formula, space group, case, theory, remark, theoretical band gap [eV], measured
SnHg₃S₄, P4̄3m, -, rev-vdW-DF2, -, 0.35, -
ordered AlI₀.₅Br₀.₅, C2/m, -, HSE06+D3(BJ), -, 1.00, -
SnPS₃, R3̄, -3% uniaxial strain parallel to [112̄0], optB86b-vdW, "doubtful: the cells may differ in a second way, such as a distortion that only some of them made, so their differences needn't come from the stated change", 1.29, -
cubic perovskite strontium metasilicate, -, -, HSE06 hybrid DFT, -, 4.85, -
ScGa₃, Fm3̄m, -, DFT-LDA, -, 0.00, "ScGa3 (Pm-3m): band gap = 0 eV (a metal, no gap)"
Rb₂CdF₂Cl₂, I4/mmm, -, r²SCAN+D3(BJ), -, 4.50, -
La₂Co₂AlSi, P4mm, -, LDA (VWN), -, 0.00, -
ZnCdSSe, Cm, "+1% biaxial strain in the (001) plane, other dimensions held", HISS, -, 2.50, "Cd0.5Zn0.5S0.5Se0.5 (wurtzite, P63mc): band gap = 2.45 eV (film, 300 K, optical transmission)"